C₃ClN in P2₁/m by HSE06+D3 -> mean atomic volume 18.9 Å^3/atom
SrCd₃O₄ in Pm3̄m by r2SCAN meta-GGA -> mean atomic volume 14.0 Å^3/atom
ordered Ge₀.₂₅Si₀.₇₅ in P3m1, external pressure of 2 GPa by DFT-LDA -> mean atomic volume 20.0 Å^3/atom
CuPt in Pmma by DFT (PBEsol) -> mean atomic volume 13.3 Å^3/atom
wurtzite-kesterite CZSiS, biaxial ε_∥ = +1.5%, (001) plane by PET-MAD-S 1.6+D3(BJ) (machine-learned potential) -> mean atomic volume 17.9 Å^3/atom [lab value: unstrained Cu2ZnSiS4 (Pmn21): volume = 18.26 Å³/atom (296 K, diffraction)]
KLi₃TiS₄ in P4̄3m by DFT-LDA -> mean atomic volume 23.7 Å^3/atom
Hf₄N in Pm3̄m by LAK -> mean atomic volume 18.8 Å^3/atom
Mo₂Ge in I4/mcm by r2SCAN meta-GGA -> mean atomic volume 15.3 Å^3/atom
Pd₃Pt in I4/mmm by r2SCAN+SOC -> mean atomic volume 15.0 Å^3/atom
rock-salt cadmium monoxide by r2SCAN meta-GGA -> mean atomic volume 13.0 Å^3/atom [lab value: volume = 12.95 Å³/atom (diffraction)]
ordered BBr₀.₅I₂.₅ in Pm by HSE06+D3 -> mean atomic volume 42.7 Å^3/atom
InAl2N3 in P-3m1, +0.8% uniaxial strain along [11-20] by PET-OMat-S (machine-learned potential) -> mean atomic volume 10.0 Å^3/atom
Mg₃Pb₃Se₅Te in P3m1 by PET-OMAD-S (machine-learned potential) -> mean atomic volume 32.4 Å^3/atom
GdTi₂Mn₃ in P4/mmm by r2SCAN meta-GGA (remark: not the ground state; doubtful) -> mean atomic volume 18.0 Å^3/atom
ordered AlTe₀.₅S₀.₅ in C2/m by rVV10 -> mean atomic volume 27.2 Å^3/atom
zinc-blende magnesium selenide by vdW-DF -> mean atomic volume 28.2 Å^3/atom